Calculated properties

Crystal & Symmetry & System & experimental value & Theory & Remark & Result \\
\hline
magnesium metavanadate (MgV2O6) & #12 & neutral vacancy on the O sublattice (v_O) (3-fold site), 27 atoms/cell & - & r²SCAN & - & largest host-atom relaxation distance 0.264 Å \\
t-hafnia & - & (100) surface, 5.4 Å thin film & - & PBE & - & ionisation energy 4.6 eV \\
Nb5C2N3 & #8 & neutral C self-interstitial (C_i), relative to the pure elements, supercell of 30 atoms & - & PBE & - & ΔEf 1.9 eV \\
InAlN2 & P3m1 & - & - & TPSS & - & calculated energy separation between the highest filled and lowest empty states 0.163 eV \\
HfSi5N8 & #82 & neutral vacancy on the Si sublattice (V_Si) (site 2 of 2), relative to the pure elements, supercell of 28 atoms & - & TPSS & doubtful: it includes the strain energy of another functional's geometry & ΔEf 7.8 eV \\
ordered Sr0.25Ca0.75Mg2 & #156 & neutral vacancy on the Ca sublattice (V_Ca) (next to 4 Ca and 12 Mg), 36 atoms/cell & - & PBEsol & - & density of states within about 0.4 eV of the Fermi energy 0.698 states/eV per atom \\
WSSe & #160 & sheet, 3 ML & WSSe (R3m): optical gap 1.84 eV (film, 1 layer, photoluminescence band centre) & HSE06@PBE & - & calculated band gap 1.0 eV \\
InAl2As3 & Imm2 & (010) surface, 12.4 Å film & - & PBEsol+D3(BJ) & - & EA 4.3 eV \\
LiFeF4 & #65 & - & - & PBEsol & not the ground state & largest on-site spin moment 4.132 μB \\
ordered W0.5Mo0.5Ge0.5Si1.5 & #38 & (010) surface, 9.2 Å thin film & - & PBEsol & - & workfunction 4.4 eV \\
LiPt & Pm-3m & neutral Li vacancy, 32-atom cell, Pt-rich & - & PET-MAD-S 1.6 (machine-learned potential) & - & ΔEf 0.9 eV \\
marcasite-type iron diselenide & - & (100) surface, 7.1 Å thin film & - & LDA & doubtful & workfunction 5.2 eV \\
Mg7ZnO8 & Cmmm & neutral Mg vacancy (site 3 of 4), 64-atom cell & - & RPBE & - & net μ_spin per cell 1.957 μB; largest on-site spin moment 0.190 μB \\
Al3GaP3As & Amm2 & - & - & PBEsol & - & formation energy from the elements -0.5 eV/atom \\
RbScO2 & #194 & (11-20) surface, 6.6 Å thin film & - & PBE & - & EA 1.0 eV \\
ordered Hf0.5Zr0.5S2 & #12 & sheet, 2 ML & - & rev-vdW-DF2 & - & ionisation energy 6.6 eV \\
TiMoCo2Si2 & #31 & (100) surface, 7.2 Å thin film & - & PBE & - & ⟨dNN⟩ 2.330 Å; separation of the film's two opposite outermost atomic planes 5.758 Å; minimum interatomic distance 2.218 Å \\
ordered Sn0.25Ge0.75S0.25Se0.75 & #6 & neutral Sn-on-Se antisite defect (Sn_Se) (next to 3 Ge), relative to the pure elements, supercell of 32 atoms & - & rVV10 & - & ΔEf 2.0 eV \\
MoPt2-type VPt2 & - & (001) surface, 8.4 Å thin film & - & WC & doubtful: it includes the strain energy of another functional's geometry & surface energy σ 2.6 J/m² \\
ordered In0.5Ga0.5P & #156 & (11-20) surface, 6.0 Å thin film & - & r²SCAN & - & EA 4.4 eV \\
ordered W0.5Mo0.5Se2 & #51 & sheet, 1L & W0.5Mo0.5Se2 (monolayer, P63/mmc): optical gap 1.57 eV (monolayer, 300 K, photoluminescence) & HSE06@PBE & - & calculated band gap 2.0 eV \\
ordered Mg0.5Zn0.5O & #156 & (11-20) surface, 9.8 Å thin film & - & optB86b-vdW & - & EA 3.8 eV \\
TiVC2 & #123 & - & - & PBEsol & - & formation energy from the elements -0.7 eV/atom \\
ordered ZnSi0.25Ge0.75N2 & #1 & - & - & PET-MAD-S 1.6 (machine-learned potential) & - & cell volume per atom 11 A^3/atom \\
ordered Zr0.2Ti0.8N & #87 & - & - & CHGNet 0.3.0 (machine-learned potential) & - & cell volume per atom 10 A^3/atom \\
vanadium dioxide (VO2) & #62 & (010) surface, 7.7 Å thin film & VO2 (P21/c): work function 4.81 eV & PBE & - & workfunction 4.8 eV \\
A15 V3Co & - & neutral vanadium-on-Co antisite defect, cobalt-rich, 32 atoms/cell & - & PBE & doubtful: it includes the strain energy of another functional's geometry & ΔEf 1.3 eV \\
In2Al2S5O & #5 & (100) surface, 13.6 Å thin film & - & PBE & doubtful: it includes the strain energy of another functional's geometry & surface energy σ 0.4 J/m² \\
ordered Hf0.6Zr0.4N & #12 & - & - & PBEsol & doubtful: it relaxed to a cell whose proportions differ from the given one's by over 8% & density of states within about 0.4 eV of the Fermi energy 0.302 states/eV per atom \\
CoNi2Si6 & #164 & (11-20) surface, 5.7 Å thin film & - & PBE & - & ⟨dNN⟩ 2.319 Å; separation of the film's two opposite outermost atomic planes 4.008 Å; minimum interatomic distance 2.297 Å \\
ordered In0.5Ga0.5Se0.5Te0.5 & #160 & sheet, 2 ML & - & LDA & doubtful & EA 5.0 eV \\
Co3Ni2Cu & #164 & - & - & PET-OMat-S (machine-learned potential) & - & compression modulus 176 GPa \\